[r2SCAN] monoclinic NaN₃ (space group C2/m): volume = 14.0 Å³ per atom
[HSE06] cubic GaRhVTi (space group F4̄3m): volume = 14.3 Å³ per atom
[HSE06] MoCuAl (space group P4/nmm): volume = 14.1 Å³ per atom
[MACE-MPA-0 (machine-learned potential)] BaNiSnGe2 (space group I4mm): volume = 22.9 Å³ per atom
[r2SCAN] tetragonal Cs₂POF₅ (space group I4mm) (remark: doubtful: two programs disagree under PBEsol): volume = 19.6 Å³ per atom
[BEEF-vdW] tetragonal NbHf₃C₂N₂ (space group P4mm): volume = 11.9 Å³ per atom
[HSE06] RbBe2BO3F2 (space group R32): volume = 12.8 Å³ per atom [measured: volume 12.53 Å³/atom (293 K, diffraction)]
[PET-OMAD-S (machine-learned potential)] L12 AlPt₃, (001) plane strained biaxially by -1.2%: volume = 14.3 Å³ per atom
[HSE06] rhombohedral AlCsC₂S₆ (space group R3̄): volume = 24.5 Å³ per atom
[mBEEF] rhombohedral Y₂Ge (space group R3̄m): volume = 30.7 Å³ per atom
[PBEsol] trigonal Ga₂Cu₂YMg (space group P3̄m1): volume = 17.0 Å³ per atom
[PET-OMAD-S (machine-learned potential)] monoclinic YBS₃ (space group C2/m): volume = 17.5 Å³ per atom
[PET-OMAD-S (machine-learned potential)] ZnCd4S2Se3 (space group R3m), +2% biaxial strain in the (0001) plane: volume = 26.2 Å³ per atom
[PBEsol] tetragonal AlZrSe (space group P4/nmm): volume = 19.3 Å³ per atom
[PBEsol] rhombohedral ordered In₀.₄Al₀.₆As₀.₆Sb₀.₄ (space group R3m): volume = 27.3 Å³ per atom
[HSE06] tetragonal ZnAuAgSiSe₄ (space group I4̄): volume = 24.2 Å³ per atom
[HSE06] orthorhombic Pd₂Nb₅Hf (space group Immm): volume = 17.4 Å³ per atom
[MACE-MPA-0 (machine-learned potential)] rhombohedral NiCo₂Ge₂ (space group R3m), pressurized to 12 GPa: volume = 11.3 Å³ per atom
[LDA] trigonal In₂NP (space group P3m1): volume = 19.6 Å³ per atom
[PBEsol] orthorhombic PdMg₂O₄ (space group Cmmm): volume = 10.9 Å³ per atom
[r2SCAN] tetragonal MgS (space group P4₂/mnm): volume = 23.5 Å³ per atom [measured: MgS (Fm-3m): volume 17.61 Å³/atom (diffraction)]
[r2SCAN+D3(BJ)] monoclinic TeSe₂ (space group C2): volume = 28.9 Å³ per atom
[SevenNet-l3i5 (machine-learned potential)] monoclinic AlB₃Sb₃As (space group Pm): volume = 19.4 Å³ per atom
[HSE06] orthorhombic ordered Zn₀.₇₅Hg₀.₂₅S₀.₂₅Se₀.₅Te₀.₂₅ (space group Pmm2): volume = 25.2 Å³ per atom
[r2SCAN] monoclinic Al₈CdCaO₁₄ (space group C2), [010] axis strained uniaxially by +1.5%: volume = 12.4 Å³ per atom
[r2SCAN] FeIr5 (space group Cmmm): volume = 14.0 Å³ per atom
[r2SCAN] Ti2CoAl3 (space group P4/mmm): volume = 14.4 Å³ per atom
[r2SCAN] tetragonal In₂CuAuTe₄ (space group I4̄2m): volume = 31.8 Å³ per atom
[SOGGA11] tetragonal Ag₂LiSbS₄ (space group I4̄), [110] axis strained uniaxially by +0.5%: volume = 25.8 Å³ per atom
[Stillinger-Weber (force field)] rhombohedral ordered HgS₀.₂₅Se₀.₅Te₀.₂₅ (space group R3m): volume = 28.6 Å³ per atom
[r2SCAN] trigonal Re₂PbO₆ (space group P3̄1m): volume = 14.1 Å³ per atom
[vdW-DF2] tetragonal AlIn₂Y (space group P4/mmm): volume = 25.5 Å³ per atom